DFT results

(0001) hexagonal BiNa₃ surface (P6₃/mmc), thickness t = 9.6 Å
functional: DFT-HSE06
calculated band gap: 0.54 eV
experiment: BiNa3 (monolayer (single triple layer), (001) oriented, P63/mmc): band gap 0.44 eV (monolayer, film, 5 K, scanning tunnelling spectroscopy)

beta-cristobalite SiO2 (I-42d)
functional: DFT-PBE
calculated band gap: 5.71 eV
experiment: SiO2 (phase not stated): band gap 9.0 eV (300 K)